Crystal  Space group  System  observed  Method  Volume per atom [A^3/atom]
ZrNi₅  Cmmm  -  -  DFT-HSE06  12
Ni₃Sn  I4/mmm  -  Ni3Sn (Fm-3m): volume 13.37 Å³/atom (diffraction)  MACE-MPA-0 (machine-learned potential)  13
Ti3MoCuNi  I4/mmm  -  -  DFT-HSE06  15
AlNbO₄ (aluminum niobate)  Cmmm  ε_biax = +1% in the (100) plane  -  DFT-PBEsol  11
WRhPt  Imm2  -  -  DFT-HSE06  15
ScZrZn₂  Fm3̄m  -  -  DFT-PBEsol  18
K3Na6As2P  Immm  +3% biaxial strain in the (010) plane  -  DFT-PBEsol  25
ScClBr₂  C2/m  -  -  DFT (LDA)  27
epsilon1-copper germanide  -  ε_[001] = -0.5%, uniaxial  -  r2SCAN+D3(BJ)-ATM  12
BaSrGa  F4̄3m  -  -  HISS  43
L10 IrMn  P4/mmm  -  volume 13.53 Å³/atom (diffraction)  DFT-HSE06  14
Ba3SrTaNbO9  P3m1  -  -  MACE-MPA-0 (machine-learned potential)  16